Calculated properties

* Cu1 In1 Ni2 [I-4m2]: HSE06 hybrid DFT electronic density of states near the Fermi level (within about 0.2 eV) 0.367 states/eV per atom, avg. Fermi velocity v_F 7.950 10⁵ m/s
* Hf1 Ni1 Ru1 Zn1 [Pmmm]: DFT (PBEsol) Poisson's ratio (Hill) 0.317, v_L (polycrystal) 4.980 km s⁻¹, v_t (polycrystal) 2.578 km s⁻¹, Debye temperature Θ_D from the average sound velocity 356.1 K
* ordered Ta0.5Nb0.5PO5 [Amm2]: r²SCAN+D3(BJ) m_h* (harmonic average over directions) 1.483 mₑ
* beta-elemental tin [I4_1/amd], (110) in-plane biaxial strain of -1%: r2SCAN meta-GGA lowest q = 0 optical phonon frequency ν_opt (minus sign if imaginary) 48.10 cm-1, electron-phonon mass enhancement parameter λ 0.738, mean free path l_e of conduction electrons at 300 K 9.279 nm; vs observed: unstrained Sn (I41/amd): electron–phonon coupling constant 0.6 (by McMillan's formula, inverted McMillan formula from Tc and the Debye temperature)